formula & space group & system & theory & atomic volume [A^3/atom] & lab value \\
\hline
rhombohedral Rb2PbSe2O8 & R-3m & - & WC & 16.3 & - \\
orthorhombic ScSnF5 & Immm & - & PBEsol & 17.2 & - \\
CsAuSe2 & P4/mbm & - & PBEsol & 31.6 & - \\
orthorhombic V2CoGa & Ama2 & - & PBEsol & 12.3 & - \\
ZrTi6C2N5 & Cm & -2% uniaxial strain along [010] & GFN1-xTB (tight binding) & 9.4 & - \\
tetragonal Sr2IrO4 & I4/mmm & - & r²SCAN+D3(BJ) & 13.7 & Sr2IrO4 (I41/acd): volume = 13.89 Å³/atom (diffraction) \\
orthorhombic Zn2GaSn & Pmma & - & MACE-MPA-0 (machine-learned potential) & 19.6 & - \\
trigonal Nb2Ru & P-3m1 & - & MACE-MPA-0 (machine-learned potential) & 16.6 & - \\
V6CrFe & Cmmm & at 5 GPa & SevenNet-l3i5 (machine-learned potential) & 12.4 & - \\
monoclinic Cs2CdSbH & P21/m & - & r2SCAN & 39.0 & - \\
Sc3GaAl3N7 & R3m & +1% uniaxial strain along [1-100] & PET-MAD-S 1.6 (machine-learned potential) & 9.8 & - \\
tetragonal Cu9In2Ge & P4/mmm & - & PBEsol & 13.1 & - \\
rhombohedral In5Ga2PSb6 & R3m & -2% (0001) biaxial strain & r2SCAN & 31.1 & - \\
tetragonal AgAl5 & P4/mmm & - & OFR2 & 16.0 & - \\
tetragonal MnN & I4/mmm & - & PBEsol & 8.5 & - \\
triclinic C23H12F3NO6Te4 & P-1 & - & rVV10 & 12.6 & - \\
monoclinic C6H4ClNO & P21 & - & r²SCAN+D3(BJ) & 11.5 & - \\
rock-salt HgO & Fm-3m & started as I4/mmm & LDA & 13.8 & HgO (Imm2): volume = 16.13 Å³/atom (diffraction) \\
NbWMoS6 & Cm & - & rVV10 & 18.9 & - \\
rhombohedral CdIn2SiO6 & R3 & +3% [0001] uniaxial strain & PBEsol & 11.4 & - \\
C2H4P4 & Cc & - & r²SCAN+D3(BJ) & 16.4 & - \\
CeIr3 & R-3m & -0.8% uniaxial strain along [11-20] & BEEF-vdW & 18.3 & unstrained CeIr3 (R-3m): volume = 17.65 Å³/atom (diffraction) \\
tetragonal TiIr & P4/mmm & - & PBEsol & 14.6 & volume = 14.74 Å³/atom (diffraction) \\
K2NaGeOF5 & I4mm & - & SevenNet-l3i5 (machine-learned potential) & 14.8 & - \\
monoclinic ordered Al0.75Ga0.25O & C2 & +2% (001) biaxial strain & PET-OMat-S (machine-learned potential) & 13.7 & - \\
HfTaMoS6 & R3 & - & r²SCAN+rVV10 & 20.7 & - \\
orthorhombic InGaS3 & Cmc21 & +2.4% (010) biaxial strain & r²SCAN+D3(BJ) & 22.9 & - \\
tetragonal Y2Co4Si3P & P4mm & -2% [110] uniaxial strain & PBEsol & 13.8 & - \\
orthorhombic Sr4AgCu3 & Pmm2 & +1% [100] uniaxial strain & r2SCAN & 29.2 & - \\
rhombohedral Sc2SiSe & R-3m & - & r2SCAN & 20.6 & - \\
trigonal InGaAlN3 & P3m1 & - & PET-MAD-S 1.6 (machine-learned potential) & 12.4 & - \\
C5H13N3O3 & P-1 & - & PET-OMat-S+D3(BJ) (machine-learned potential) & 8.9 & volume = 9.02 Å³/atom (120 K, diffraction) \\